Simulation summary

Ir₇Ca₄Sb₆ in Im3̄m / r²SCAN / λe-ph 0.39 / proportion of the total e-ph coupling strength λ carried by the three lowest-lying branches 8 % / superconducting Tc 0.21 K / Tc (anisotropic) 0.29 K / McMillan superconducting critical temperature 0.24 K / superconducting transition temperature from the Allen–Dynes formula 0.24 K
Heusler Zn₂AuAg / PBEsol+SOC / λe-ph 0.45 / proportion of the total e-ph coupling strength λ carried by the three lowest-lying branches 56 % / superconducting Tc 0.29 K / Tc (anisotropic) 0.34 K / McMillan superconducting critical temperature 0.36 K / superconducting transition temperature from the Allen–Dynes formula 0.37 K
PtDySi in Pnma / r²SCAN / λe-ph 0.52 / proportion of the total e-ph coupling strength λ carried by the three lowest-lying branches 18 % / superconducting transition temperature neglecting 4f magnetic moments 1.1 K / anisotropic-gap critical temperature with the 4f electrons treated as non-magnetic 1.3 K / superconducting transition temperature from the McMillan equation without 4f moments 1.3 K / Tc (Allen-Dynes, no 4f moments) 1.3 K
CaIrSi3 in I4mm / r²SCAN / λe-ph 0.62 / proportion of the total e-ph coupling strength λ carried by the three lowest-lying branches 33 % / superconducting Tc 3.6 K / Tc (anisotropic) 3.9 K / McMillan superconducting critical temperature 4.1 K / superconducting transition temperature from the Allen–Dynes formula 4.2 K; vs experimental value: electron–phonon coupling constant = 0.56 (noncentrosymmetric tetragonal, CeIrSi3 structure type, single crystal, by McMillan's formula, specific heat with McMillan inversion), superconducting temperature = 3.6 K (from the specific heat's onset, on a multiphase polycrystal)